Calculated properties

DFT (LDA) predicts that the (11-20) surface of Cd2AsCl (P3m1) (9.0 Å film) has a computed band gap of 0.65 eV.

LAK gives BaH3NSe6Sr (P-62c) a computed band gap of 0.29 eV.

When Si3N4 (amorphous) is measured, the band gap is 5.0 eV (298 K). HSE06@PBE predicts that beta-trisilicon tetranitride has a computed band gap of 5.71 eV.

Measurements on As3Ga4P (alloy, F-43m) find a band gap of 1.72 eV (film, photoluminescence). DFT-PBE gives an As3Ga4P(010) slab (Cm) (film 10.1 angstroms in thickness) a computed band gap of 0.88 eV.

HSE06@PBE gives a HINaRb(110) slab (P4mm) (film 12.3 angstroms in thickness) a computed band gap of 4.10 eV.

DFT (LDA) gives PtS4Sn (P2/m) a computed band gap of 0.60 eV.

Measurements on WSeS (P3m1) find an optical gap of 1.89 eV (film, 1 layer, 4 K, reflectance contrast and photoluminescence). optB88-vdW predicts that a two-dimensional crystal of WSeS (tungsten sulfide selenide) (P-3m1) (3 layers thick) has a computed band gap of 0.93 eV.

DFT-PBEsol gives the (10-10) surface of TiCrP (P-62m) (16.5 Å film) (remark: doubtful) a computed band gap of 0.00 eV.

WC gives a (11-20)-oriented surface of LiCoO2 (lithium cobalt dioxide) (P6_3mc) (film 7.1 angstroms in thickness) a computed band gap of 0.00 eV.

HSE06@PBE gives orthorhombic BaCl2 (Pnma) a computed band gap of 6.44 eV.

In the lab, MgSiO3 (enstatite, Pbca) shows a band gap of 8.8 eV (300 K, normal-incidence specular reflectance). RPBE gives MgSiO3 (C2/m) a computed band gap of 4.58 eV.

In experiments on GaSe (R3m), the band gap is 2.3 eV (film, doped, 3 layers, 77 K, Scanning tunnelling spectroscopy). r²SCAN+D3(BJ) predicts that a sheet of gamma-GaSe (R3m) (1 layer) has a computed band gap of 2.57 eV.